Simulation summary

At the HSE level, monoclinic In3Ga4N6As (Cm, #8) shows a calculated band gap of 0.0 eV.
According to DD-PBE0, triclinic C3H7PO2 (P-1, #2) (under 4 GPa) has a calculated band gap of 6.6 eV.
According to HSE, TmMn2Ge2 (I4/mmm) (+3% biaxial strain in the (110) plane) has a calculated band gap of 0.0 eV.
According to rVV10, tetragonal Ru2Co2Cu (I4mm, #107) has a calculated band gap of 0.0 eV.
According to HSE, Co2Ag3Al3 (P4/mmm) has a calculated band gap of 0.0 eV.
According to HSE, TiPtGe (P4/nmm) (+1.5% biaxial strain in the (001) plane) has a calculated band gap of 0.0 eV.
According to HSE, trigonal Co3PtNi2 (P3m1, #156) has a calculated band gap of 0.0 eV.
At the r²SCAN+D3(BJ) level, InSiTe3 (P-31m) shows a calculated band gap of 0.7 eV.
At the PBEsol+DMFT level, tetragonal MnPd2Ga (I4/mmm, #139) shows a calculated band gap of 0.0 eV.
At the MS1 level, tetragonal BaPbAl4S8 (P422, #89) (ε_biax = -1.5% in the (100) plane) shows a calculated band gap of 3.5 eV.
According to rev-vdW-DF2, trigonal Cd5PbS3Se3 (P3m1, #156) has a calculated band gap of 0.8 eV.
According to HSE06+D3, monoclinic C4H8N2O3 (P2_1, #4) (under 2 GPa) has a calculated band gap of 6.0 eV. As measured, C4H8N2O3 (P21) at ambient pressure has an optical gap of 4.95 eV (powder, 300 K, optical absorption onset).